First-principles data

HSE06 gives the Br_{O} defect (4-fold site) in hexagonal lanthana (1 in 27) a calculated widest DOS gap near the Fermi level E_F of 4.408 eV and a max. atomic spin moment m_s of 0.049 μB. Experimentally, undoped La2O3 (P-3m1) has a band gap of 5.4 eV (single crystal, optical absorption edge).

PET-OMat-S (machine-learned potential) predicts that the (110) surface of HfPdNi (space group I4mm) (4.6 Å film) has a specific surface energy of 1.5 J m⁻².